At the r2SCAN level, a neutral Sc interstitial in Y3Sc3In2N8 (Pm) (32-atom cell) shows a displacement d_max of the most displaced host atom of 0.750 Å. At the HISS level, the (110) surface of Mn2CoZn (P4mm) (8.0 Å film) shows a DOS within ~0.2 eV of E_F of 0.301 states/eV per atom, a spin polarization around the Fermi energy of -22.30 % and a maximum atom-resolved spin moment of 4.223 μ_B. According to r2SCAN, Pb substituting for Bi in Sr4BiP2 (I-42d) (1 in 4) has an a-axis length of 9.638 Å, a length of lattice vector c of 9.497 Å, an average distance from the impurity site to the 8 nearest atoms of 3.488 Å and a ΔV_atom/V_atom of 0.134 %. According to HSE06, Sc substituting for Lu in Lu2Si2O7 (C2/m) (25% Sc) has a calculated maximum gap around the Fermi energy of 6.600 eV and a calculated energy gap between occupied and unoccupied states of 6.600 eV. Measurements on undoped Lu2Si2O7 (C2/m) find an optical gap of 7.15 eV (10 K, exciton peak in synchrotron VUV luminescence excitation). At the HSE06 level, a Si dopant on a P site (Si(P)) in ZnAgPO4 (I-4, #82) (1 out of 5) (remark: doubtful: it includes the strain energy of another functional's geometry) shows a substitutional energy of 1.7 eV. At the PBEsol level, ZnCu2AuY4 (R-3m, #166) shows a single-crystal elastic constant C33 of 128.2 GPa, a single-crystal elastic constant C44 of 33.95 GPa, an isotropic Poisson ratio (VRH) of 0.305, a v_L (polycrystal) of 4.168 km/s, a v_t (polycrystal) of 2.209 km/s and a θ_D^el of 265.8 K. According to r2SCAN+rVV10, CuBr2 (C2/m, #12) has a calculated VBM–CBM gap of 0.0 eV. At the SOGGA level, a (100)-oriented Ac2MgO4 surface (I4/mmm, #139) (d_slab = 5.9 Å) shows an ionisation energy of 3.3 eV.